DFT results

Compound; Symmetry; Functional; Bulk modulus B_0 [GPa]; observed
WCo6Ga; Fm-3m; r2SCAN meta-GGA; 200; -
AcGe2; I41/amd; r2SCAN meta-GGA; 66; -
Hg4P2Se3; P2221; r2SCAN meta-GGA; 33; -
Ba2PdO3; Immm; r2SCAN+rVV10; 101; -
dimorphite (As4S3); Pnma; r2SCAN meta-GGA; 6; bulk modulus 17 GPa (dimorphite, static compression)
Mo20FeSi42; P2; r2SCAN meta-GGA; 217; -
Fe2AlB2; P2/m; r2SCAN meta-GGA; 249; Fe2AlB2 (Cmmm): bulk modulus 162.4 GPa (298 K, mechanical resonance)
Sr53Sn27; F-43m; r2SCAN meta-GGA; 26; -